MACE-MPA-0 (machine-learned potential) predicts that AcLuTe3 [Cmcm] has a volume of 35 Å³/atom.
HSE06 gives CdRh2 [Fd-3m] a volume of 16 Å³/atom.
r2SCAN gives ordered Sc0.25Ga0.25Al0.5N [Cm] a volume of 12 Å³/atom.
AM05 gives HfGeO4 [I41/a] (+2.4% biaxial strain in the (001) plane) a volume of 11 Å³/atom. As measured, unstrained HfGeO4 (I41/a) has a volume of 10.34 Å³/atom (diffraction).
r2SCAN gives chalcopyrite ZnSiAs2 [I-42d] a volume of 21 Å³/atom.
MACE-MPA-0 (machine-learned potential) gives TaNbCrRu [P4mm] a volume of 15 Å³/atom.
TM gives NaLiMgSe2 [I-4m2] a volume of 22 Å³/atom.
r²SCAN+D3(BJ) gives hexagonal ZnSe a volume of 22 Å³/atom. Measurements on ZnSe (P63mc) find a volume of 22.39 Å³/atom (diffraction).
PBEsol gives CsPbBr3 [I4/mcm] (-0.8% biaxial strain parallel to (110)) a volume of 39 Å³/atom. Experimentally, unstrained CsPbBr3 (Pnma) has a volume of 39.83 Å³/atom (diffraction).
HSE06 predicts that rock-salt TiN [Fm-3m] (+1.2% biaxial strain in the (111) plane) has a volume of 9 Å³/atom. In the lab, unstrained TiN (Fm-3m) shows a volume of 9.49 Å³/atom (diffraction).
r2SCAN gives Ba3SrNb2O9 [P-3m1] ([11-20] axis strained uniaxially by +2%) a volume of 16 Å³/atom. As measured, unstrained Ba3SrNb2O9 (P63/mmc) has a volume of 16.33 Å³/atom (diffraction).
LDA gives Si7C [Pmm2] ([010] axis strained uniaxially by -1.2%) a volume of 17 Å³/atom.
SevenNet-0 (machine-learned potential) gives Cd4Hg2S3TeSe2 [Cm] a volume of 29 Å³/atom.
HSE06 gives Sc2Sn2O7 [C2/m] a volume of 14 Å³/atom.
r2SCAN gives SrZn2O3 [Immm] (-4.5% biaxial strain parallel to (001)) a volume of 12 Å³/atom.
PBEsol gives MgSiPSb [I212121] a volume of 25 Å³/atom.
r²SCAN+SOC predicts that CuAuSn [I4/mmm] has a volume of 18 Å³/atom.
rVV10 predicts that COS [R3m] (P = 3 GPa) has a volume of 17 Å³/atom.
SevenNet-0 (machine-learned potential) gives KRhF6 [R-3] a volume of 16 Å³/atom.
HSE12 gives Ge4C [R3m] (+2% biaxial strain parallel to (0001)) a volume of 19 Å³/atom.
optB86b-vdW gives Ga3AlN3P [P3m1] a volume of 13 Å³/atom.
LC-ωPBE gives chalcopyrite CuAlSe2 [I-42d] (+1.5% uniaxial strain along [110]) a volume of 21 Å³/atom. Measurements on unstrained CuAlSe2 (I-42d) find a volume of 21.54 Å³/atom (diffraction).
PBEsol predicts that HfZrIr2As2 [P-4m2] has a volume of 19 Å³/atom.
r2SCAN predicts that FeSi [Pm-3m] (+2% biaxial strain in the (111) plane) has a volume of 10 Å³/atom.
PET-MAD-S 1.6 (machine-learned potential) gives Mg4CuGa [I422] (-1.5% biaxial strain parallel to (100)) a volume of 19 Å³/atom.
HISS gives Zr3BN [R-3] a volume of 16 Å³/atom.
PBEsol gives A15 Cr3Ge (-3% biaxial strain parallel to (111)) a volume of 11 Å³/atom.
r²SCAN+D3(BJ) gives LaFBr2 [P63/mmc] ([11-20] axis strained uniaxially by +1.5%) a volume of 27 Å³/atom.
r2SCAN predicts that InO [I4/mmm] has a volume of 18 Å³/atom.
r2SCAN gives NbV2B6 [P6/mmm] a volume of 8 Å³/atom.
HISS predicts that KNi2Se2 [I4/mmm] (at 4 GPa) (remark: doubtful: it relaxed to a cell whose proportions differ from the given one's by over 8%) has a volume of 19 Å³/atom. Experiment gives KNi2Se2 (I4/mmm) at ambient pressure a volume of 20.49 Å³/atom (300 K, diffraction).
r²SCAN+rVV10 gives Sr2Cu2MgO2Se2 [I4/mmm] a volume of 17 Å³/atom.